compound  space group  case  expt.  theory  remark  result
Hf4Pt4Zn3Cd  P-1  -1.2% biaxial strain in the (010) plane  -  PBEsol  -  cell volume per atom 17 Å^3/atom
Hf₂ZrSnO₈  P-42m, no. 111  -  -  PBEsol  -  cell volume per atom 11 Å^3/atom
Ga₄B₄As₆BiSb  Pm, no. 6  -  -  HSEsol  -  calculated Eg (direct) 0.673 eV
FeCoB₂  Amm2, no. 38  under biaxial strain of +2% in the (100) plane  -  PET-OMat-S (machine-learned potential)  -  cell volume per atom 8 Å^3/atom
IrRhIn4  P4/mmm  -  -  SCAN  -  cell volume per atom 21 Å^3/atom
Sc₃HfCo₄  Pmmm, no. 47  under biaxial strain of +1.5% in the (001) plane  -  BEEF-vdW  -  density of states within about 0.2 eV of the Fermi energy 0.428 states/eV per atom; spin polarization ratio near the Fermi energy 46.54 %; largest atomic spin magnetic moment 0.645 μB
MgSiO₃  P2₁/c, no. 14  under biaxial strain of +1% in the (100) plane  unstrained MgSiO3 (enstatite, Pbca): band gap = 8.8 eV (300 K, normal-incidence specular reflectance)  DD-PBE0  -  calculated Eg (direct) 8.490 eV
Ti₅In₄Ga  P4/mmm, no. 123  uniaxial strain ∥ [110]: +3%  -  LDA  -  calculated bandgap energy 0.0 eV
Ti4CuAl5  P4/mmm  -  -  MACE-MPA-0 (machine-learned potential)  without LO-TO splitting  highest-frequency Γ mode without LO–TO splitting 285 cm-1
C6H2F4O2  P21/c  +2% biaxial strain in the (010) plane  -  r2SCAN+D3(BJ)  -  a-axis length 6.675 angstrom; unit-cell edge length b 4.592 angstrom; c lattice constant 10.17 angstrom; ρ_calc 2.052 g/cm^3; mean distance to the closest neighbouring atom 1.239 angstrom; shortest center-to-vertex distance in the F coordination polyhedron 1.338 angstrom
Y₂Ni₃ZnGe₄  P-4m2, no. 115  at a pressure of 8 GPa  -  PBEsol  -  density of states within about 0.2 eV of the Fermi energy 0.335 states/eV per atom
SO₂  Aea2, no. 41  at a pressure of 1 GPa  -  GW (G0W0 from r2SCAN)  -  calculated Eg (direct) 7.215 eV
KTaO₃  Pm-3m, no. 221  under biaxial strain of +0.5% in the (110) plane  -  r²SCAN  -  strain energy per atom 0.709 meV/atom; avg. in-plane stress (+ = tension) 2.082 GPa
ZrTa2VS8  P2/m  -  -  r2SCAN+rVV10  -  calculated bandgap energy 0.0 eV
rock-salt InAs  Fm-3m, no. 225  -  InAs (F-43m): volume = 27.79 Å³/atom (diffraction)  LDA  -  cell volume per atom 22 Å^3/atom
Cd₃Hg₂S₅  Imm2, no. 44  -  -  r²SCAN  -  ρ_calc 5.798 g/cm^3; mean distance to the closest neighbouring atom 2.551 angstrom; a-axis length 4.179 angstrom; unit-cell edge length b 20.86 angstrom; c lattice constant 5.904 angstrom; average S-site bond length (4 nearest neighbors) 2.557 angstrom
W  Cccm  -  -  LDA (VWN)  -  density of states within about 0.2 eV of the Fermi energy 0.995 states/eV per atom
Lu₄AsTe₃  Cmmm, no. 65  -  -  MS-B86bl  -  density of states within about 0.2 eV of the Fermi energy 0.383 states/eV per atom
FeCo5Zn2  I4/mmm  -  -  LDA  -  formation energy from the elements 0.0 eV atom⁻¹
GaAlPAs  Pmm2, no. 25  under biaxial strain of +0.75% in the (100) plane  -  HSE06  -  calculated Eg (direct) 2.163 eV
Fe2AlB2  Cmmm  +1.8% shear strain between [100] and [001]  -  SevenNet-l3i5 (machine-learned potential)  -  strain energy per atom 1.424 meV/atom; shear stress component 2.755 GPa
ZrRh4Au4  I4/mmm  -  -  r²SCAN  -  formation energy from the elements -0.2 eV atom⁻¹
BAl2N2As  P3m1  -  -  PBEsol  -  effective mass of electrons 0.27 m₀
MoNi2Cu  I4/mmm  -  -  r²SCAN  -  cell volume per atom 12 Å^3/atom